| crystal | space group | system | experiment | theory | remark | result |
|---|---|---|---|---|---|---|
| cubic NbW₇C₈ | Fm3̄m, no. 225 | - | - | PET-OMat-S (machine-learned potential) | doubtful: the cell and its end members may not have kept one structure | mixing enthalpy with respect to Fm3̄m NbC and Fm3̄m WC -1.841 meV atom⁻¹ |
| rhombohedral Ag₅O₆I | R3̄c, no. 167 | neutral native O interstitial, periodic cell with 24 atoms | - | PBEsol | - | greatest distance moved by any host atom 1.116 angstrom |
| stishovite (SiO₂) | P4₂/mnm, no. 136 | - | optical gap 8.75 eV (single crystal, 290 K, optical absorption threshold) | PBE | - | computed minimum vertical band gap 5.040 eV |
| ZrSi2-type HfGe₂ | - | (010) facet, 7.4 Å slab | - | PBE | doubtful: it includes the strain energy of another functional's geometry | surface formation energy 1.18 J/m^2 |